{"formula": "cubic FeLaO₃", "sg": "Pm3̄m, No. 221", "xc": "PBEsol", "DOS within ~0.2 eV of E_F [states/eV per atom]": 0.482, "spin polarization near the Fermi level [%]": -63.79, "maximum local spin moment [Bohr magnetons]": 2.417, "lab value": "FeLaO3 (orthorhombic perovskite, Pnma): ordered moment = 4.6 μB (for Fe)"}
{"formula": "PbSrZr2O6", "sg": "Amm2", "xc": "r2SCAN", "remark": "doubtful", "directional harmonic mean hole mass ⟨1/m_h*⟩⁻¹ [mₑ]": 1.511}
{"formula": "In2GaAlO6", "sg": "Cm", "xc": "optB88-vdW", "E_form [eV/atom]": -2.19}
{"formula": "monoclinic V₂WHfO₈", "sg": "P2, No. 3", "xc": "PBE", "mean atomic volume [Å³/atom]": 12.5}
{"formula": "rhombohedral AlAuSbCl", "sg": "R3m, No. 160", "case": "pressurized to 1.5 GPa", "xc": "AM05", "DOS within ~0.2 eV of E_F [states/eV per atom]": 0.352, "mean carrier speed at the Fermi energy [10⁵ m/s]": 7.031}
{"formula": "cubic RuSi", "sg": "F4̄3m, No. 216", "xc": "WC", "theoretical band-gap energy [eV]": 0.31, "lab value": "RuSi (P213): band gap = 0.26 eV (electrical transport)"}
{"formula": "trigonal Hg₆S₂Se₃Te", "sg": "P3m1, No. 156", "case": "(0001)-plane biaxial strain: -2%", "xc": "PET-OMAD-S+D3(BJ) (machine-learned potential)", "mean atomic volume [Å³/atom]": 27.0}
{"formula": "orthorhombic Ga₂InSb₃", "sg": "C222₁, No. 20", "xc": "MACE-MPA-0 (machine-learned potential)", "remark": "without LO-TO splitting", "highest-frequency Γ mode without LO–TO splitting [1/cm]": 200}
{"formula": "rhombohedral Hg₂SnPb₂S₅", "sg": "R3m, No. 160", "xc": "PET-MAD-S 1.6 (machine-learned potential)", "E_form [eV/atom]": -0.40}
{"formula": "GeSnSSe", "sg": "P4/mmm", "xc": "PET-MAD-S 1.6 (machine-learned potential)", "minimum optical phonon frequency ω_min at the Γ point (imaginary modes negative) [1/cm]": -168.9}
{"formula": "rhombohedral AlHgO₂", "sg": "R3̄m, No. 166", "case": "pressurized to 4 GPa", "xc": "PBE", "theoretical band-gap energy [eV]": 0.00}
{"formula": "orthorhombic NiCoHfY", "sg": "Pmc2₁, No. 26", "case": "uniaxial strain ε = +1.6% along [100]", "xc": "PBE", "length of lattice vector a [angstrom]": 4.292, "lattice parameter b [angstrom]": 5.108, "c lattice constant [angstrom]": 6.508, "crystal density [g cm⁻³]": 8.962, "mean nearest-neighbour distance [angstrom]": 2.624, "minimum first-shell distance around Ni [angstrom]": 2.597}
{"formula": "cubic ZrOS", "xc": "PBEsol", "average electron effective mass [mₑ]": 0.92}
{"formula": "CuPt-ordered Ga₂PAs", "sg": "R3m, No. 160", "case": "uniaxial strain ε = +3% along [0001]", "xc": "MACE-MPA-0 (machine-learned potential)", "mean atomic volume [Å³/atom]": 22.6}
{"formula": "orthorhombic Ga₂Ag₃Fe₃", "sg": "Pmmm, No. 47", "case": "+1.12% [010]/[001] shear strain", "xc": "PBE", "magnetic moment per atom [μ_B/atom]": 0.90}
{"formula": "high quartz (SiO₂)", "xc": "HSE06", "theoretical band-gap energy [eV]": 7.37, "lab value": "SiO2 (hexagonal, P3121): band gap = 8.9 eV (direct)"}